We ran PET-MAD-S 1.6 (machine-learned potential) on RuRh4Al5 (P4/mmm) and found that its G_VRH is 115.6 GPa, its E_Hill is 285.8 GPa, its single-crystal elastic constant C11 is 327.4 GPa, its single-crystal elastic constant C12 is 111.3 GPa, its single-crystal elastic constant C13 is 102.0 GPa and its single-crystal elastic constant C33 is 339.7 GPa.

When Cs2AgAuF6 (I4/mmm) is calculated with PBEsol, the G_VRH is 12.45 GPa, the E_Hill is 33.04 GPa, the single-crystal elastic constant C11 is 56.04 GPa, the single-crystal elastic constant C12 is 34.65 GPa, the single-crystal elastic constant C13 is 16.13 GPa and the single-crystal elastic constant C33 is 46.50 GPa.

When Mg2Zn3S4O (C2) is calculated with MACE-MPA-0+D3(BJ) (machine-learned potential), the G_VRH is 25.36 GPa, the E_Hill is 68.20 GPa, the max. Γ phonon freq. (computed cell) is 472.1 1/cm, the mixing energy relative to Mg2Zn3O5 and Mg2Zn3S5 in the C2 structure is 16.88 meV atom⁻¹, the VRH Poisson's ratio is 0.345 and the polycrystalline longitudinal sound velocity is 5.529 km s⁻¹.

When Ag3AuO6 (P1) is calculated with SevenNet-l3i5 (machine-learned potential), the G_VRH is 28.06 GPa, the E_Hill is 73.33 GPa, the max. Γ phonon freq. (computed cell) is 546.9 1/cm, the mixing energy relative to Ag2O3 and Au2O3 in the Fdd2 structure is -13.20 meV atom⁻¹, the VRH Poisson's ratio is 0.306 and the polycrystalline longitudinal sound velocity is 3.652 km s⁻¹.

We ran PET-MAD-S 1.6 (machine-learned potential) on Y3MoC3 (Cmcm) and found that its G_VRH is 50.71 GPa, its E_Hill is 130.4 GPa and its VRH Poisson's ratio is 0.285.

We ran SevenNet-0 (machine-learned potential) on Y2Sb (I4/mmm) and found that its G_VRH is 20.81 GPa, its E_Hill is 55.98 GPa, its single-crystal elastic constant C11 is 76.90 GPa, its single-crystal elastic constant C12 is 50.51 GPa, its single-crystal elastic constant C13 is 47.65 GPa and its single-crystal elastic constant C33 is 100.3 GPa.

When W3OsS4 (P-1) is calculated with PBEsol, the G_VRH is 87.25 GPa, the E_Hill is 225.6 GPa, the VRH Poisson's ratio is 0.293, the polycrystalline longitudinal sound velocity is 5.081 km s⁻¹, the transverse elastic wave velocity in the polycrystal is 2.749 km s⁻¹ and the Debye temperature (elastic) is 365.2 K.

We ran rVV10 on HfTe5 (Cm) and found that its G_VRH is 13.09 GPa, its E_Hill is 33.11 GPa and its VRH Poisson's ratio is 0.264.

We ran GFN1-xTB (tight binding) on Si3Ge2C3 (C2) and found that its G_VRH is 82.46 GPa, its E_Hill is 207.3 GPa, its VRH Poisson's ratio is 0.257, its empirically estimated Vickers hardness is 12.45 GPa, its polycrystalline longitudinal sound velocity is 8.055 km s⁻¹ and its transverse elastic wave velocity in the polycrystal is 4.608 km s⁻¹.

We ran PET-OMat-S (machine-learned potential) on ScAu3 (Pmmn) and found that its G_VRH is 38.02 GPa, its E_Hill is 103.1 GPa, its VRH Poisson's ratio is 0.355, its polycrystalline longitudinal sound velocity is 3.431 km s⁻¹, its transverse elastic wave velocity in the polycrystal is 1.625 km s⁻¹ and its Debye temperature (elastic) is 206.5 K.

We ran MACE-MPA-0 (machine-learned potential) on SrCa2As2P (Amm2) and found that its G_VRH is 28.13 GPa, its E_Hill is 70.37 GPa, its max. Γ phonon freq. (computed cell) is 301.9 1/cm, its mixing energy relative to Ca3As2P and Sr3As2P in the P-62m structure is 8.081 meV atom⁻¹, its VRH Poisson's ratio is 0.251 and its polycrystalline longitudinal sound velocity is 4.872 km s⁻¹.

We ran rVV10 on Te (C2) and found that its G_VRH is 16.22 GPa, its E_Hill is 40.79 GPa, its VRH Poisson's ratio is 0.258, its polycrystalline longitudinal sound velocity is 2.886 km s⁻¹, its transverse elastic wave velocity in the polycrystal is 1.650 km s⁻¹ and its Debye temperature (elastic) is 166.0 K. In the lab, Te (A8, P3121) shows a shear modulus of 16.7 GPa and a Young's modulus of 41.2 GPa. In the lab, Te (P3121) shows a Debye temperature of 153 K (low-temperature value). In the lab, Te (P3221) shows a transverse speed of sound of 1.41 km/s (polycrystal, 98% dense, ultrasonic pulse-echo). In the lab, Te (hexagonal, P3121) shows a Poisson's ratio of 0.33 and a longitudinal speed of sound of 2610 m/s (293 K).

We ran SevenNet-0 (machine-learned potential) on HfNbMnCo (F-43m) and found that its G_VRH is 21.10 GPa, its E_Hill is 61.06 GPa, its single-crystal elastic constant C11 is 251.9 GPa, its single-crystal elastic constant C12 is 160.8 GPa, its single-crystal elastic constant C44 is 11.88 GPa and its VRH Poisson's ratio is 0.447.

We ran PET-OMat-S (machine-learned potential) on Nb2Fe (I4/mmm) and found that its G_VRH is 43.32 GPa, its E_Hill is 120.4 GPa, its single-crystal elastic constant C11 is 224.3 GPa, its single-crystal elastic constant C12 is 171.8 GPa, its single-crystal elastic constant C13 is 150.5 GPa and its single-crystal elastic constant C33 is 241.2 GPa.

When PtNiGa (C2/m) is calculated with MACE-MPA-0 (machine-learned potential), the G_VRH is 53.93 GPa, the E_Hill is 147.0 GPa, the VRH Poisson's ratio is 0.363, the polycrystalline longitudinal sound velocity is 4.364 km s⁻¹, the transverse elastic wave velocity in the polycrystal is 2.025 km s⁻¹ and the Debye temperature (elastic) is 284.4 K.

We ran PBEsol on PdPbF6 (R-3m) and found that its G_VRH is 16.46 GPa, its E_Hill is 45.37 GPa, its single-crystal elastic constant C11 is 68.19 GPa, its single-crystal elastic constant C12 is 53.60 GPa and its single-crystal elastic constant C13 is 47.99 GPa.

When ordered Hg0.5Mg0.25Zn0.25Se (I-4) is calculated with r2SCAN, the G_VRH is 17.76 GPa, the E_Hill is 47.95 GPa, the max. Γ phonon freq. (computed cell) is 289.8 1/cm, the mixing energy relative to HgZnSe2 and HgMgSe2 in the I-42d structure is 2.744 meV atom⁻¹, the VRH Poisson's ratio is 0.350 and the polycrystalline longitudinal sound velocity is 3.513 km s⁻¹.

When CsRbTlSb (Imm2) is calculated with r2SCAN, the G_VRH is 6.44 GPa, the E_Hill is 16.67 GPa, the VRH Poisson's ratio is 0.294, the polycrystalline longitudinal sound velocity is 2.071 km s⁻¹ and the transverse elastic wave velocity in the polycrystal is 1.119 km s⁻¹.

When Co2NiPt3Si6 (Pm) is calculated with PET-OMat-S (machine-learned potential), the G_VRH is 66.70 GPa, the E_Hill is 178.8 GPa, the max. Γ phonon freq. (computed cell) is 426.6 1/cm, the mixing energy relative to CoNi2Si3 and CoPt2Si3 in the P21/m structure is 11.27 meV atom⁻¹, the VRH Poisson's ratio is 0.340 and the polycrystalline longitudinal sound velocity is 5.297 km s⁻¹.

When ordered LaP0.25Sb0.75 (Cmmm) is calculated with SevenNet-l3i5 (machine-learned potential), the G_VRH is 28.19 GPa, the E_Hill is 72.52 GPa, the max. Γ phonon freq. (computed cell) is 186.6 1/cm, the VRH Poisson's ratio is 0.286, the polycrystalline longitudinal sound velocity is 3.976 km s⁻¹ and the transverse elastic wave velocity in the polycrystal is 2.175 km s⁻¹.

When TlSbO4 (Cmmm) is calculated with MACE-MPA-0 (machine-learned potential), the G_VRH is 49.37 GPa, the E_Hill is 130.0 GPa, the VRH Poisson's ratio is 0.316, the polycrystalline longitudinal sound velocity is 4.855 km s⁻¹, the transverse elastic wave velocity in the polycrystal is 2.516 km s⁻¹ and the Debye temperature (elastic) is 349.2 K.

When Hf6InN (R-3) is calculated with PET-OMat-S (machine-learned potential), the G_VRH is 52.34 GPa, the E_Hill is 137.0 GPa, the single-crystal elastic constant C11 is 184.2 GPa, the single-crystal elastic constant C12 is 84.73 GPa, the single-crystal elastic constant C13 is 80.73 GPa and the single-crystal elastic constant C33 is 218.8 GPa.

We ran MACE-MPA-0 (machine-learned potential) on ordered La4AlSbSe1.5S0.5 (C2/m) and found that its G_VRH is 25.10 GPa, its E_Hill is 65.24 GPa, its mixing energy relative to La4AlSbSe2 and La4AlSbS2 in the P2/m structure is 1.884 meV atom⁻¹, its VRH Poisson's ratio is 0.300, its polycrystalline longitudinal sound velocity is 3.945 km s⁻¹ and its transverse elastic wave velocity in the polycrystal is 2.110 km s⁻¹.

We ran PET-MAD-S 1.6 (machine-learned potential) on LaIrGe (P213) and found that its G_VRH is 17.11 GPa, its E_Hill is 48.38 GPa, its single-crystal elastic constant C11 is 111.8 GPa, its single-crystal elastic constant C12 is 84.10 GPa, its single-crystal elastic constant C44 is 19.73 GPa and its VRH Poisson's ratio is 0.414.

We ran Stillinger-Weber (force field) on ordered Hg0.5Zn0.5S0.5Se0.5 (Pm) and found that its G_VRH is 25.43 GPa, its E_Hill is 68.04 GPa, its VRH Poisson's ratio is 0.338, its polycrystalline longitudinal sound velocity is 3.975 km s⁻¹, its transverse elastic wave velocity in the polycrystal is 1.966 km s⁻¹ and its Debye temperature (elastic) is 228.4 K.

When La2GeBr2 (C2/m) is calculated with rev-vdW-DF2, the G_VRH is 13.81 GPa, the E_Hill is 34.94 GPa and the VRH Poisson's ratio is 0.265.

We ran PBEsol on ordered In0.5Ga0.5As0.25Sb0.75 (Amm2) and found that its G_VRH is 25.52 GPa, its E_Hill is 65.27 GPa, its VRH Poisson's ratio is 0.279 and its empirically estimated Vickers hardness is 3.853 GPa.

We ran MACE-MPA-0 (machine-learned potential) on Mg4Pt2Ga3 (C2/m) and found that its G_VRH is 28.69 GPa, its E_Hill is 75.88 GPa, its VRH Poisson's ratio is 0.322, its polycrystalline longitudinal sound velocity is 3.939 km s⁻¹, its transverse elastic wave velocity in the polycrystal is 2.017 km s⁻¹ and its Debye temperature (elastic) is 255.6 K.

We ran Stillinger-Weber (force field) on ZnCd4S2Te3 (Cm) and found that its G_VRH is 24.97 GPa, its E_Hill is 64.58 GPa, its max. Γ phonon freq. (computed cell) is 399.4 1/cm, its VRH Poisson's ratio is 0.293, its polycrystalline longitudinal sound velocity is 3.921 km s⁻¹ and its transverse elastic wave velocity in the polycrystal is 2.121 km s⁻¹.

When Ca3EuP2Br2 (Pm) is calculated with MACE-MPA-0 (machine-learned potential), the G_VRH is 20.59 GPa, the E_Hill is 52.05 GPa, the max. Γ phonon freq. (computed cell) is 268.2 1/cm, the mixing energy relative to Eu2PBr and Ca2PBr in the R-3m structure is 3.853 meV atom⁻¹, the VRH Poisson's ratio is 0.264 and the polycrystalline longitudinal sound velocity is 4.230 km s⁻¹.

When ZnSnSb2 (I-42d) is calculated with LDA, the G_VRH is 26.91 GPa, the E_Hill is 68.55 GPa, the single-crystal elastic constant C11 is 75.46 GPa, the single-crystal elastic constant C12 is 38.78 GPa, the single-crystal elastic constant C13 is 37.55 GPa and the single-crystal elastic constant C33 is 75.91 GPa.

When K2AgAuSeS (Cm) is calculated with PBEsol, the G_VRH is 17.76 GPa, the E_Hill is 45.83 GPa, the max. Γ phonon freq. (computed cell) is 266.1 1/cm, the mixing energy relative to K2AgAuS2 and K2AgAuSe2 in the P-6m2 structure is 1.308 meV atom⁻¹, the VRH Poisson's ratio is 0.290 and the polycrystalline longitudinal sound velocity is 3.350 km s⁻¹.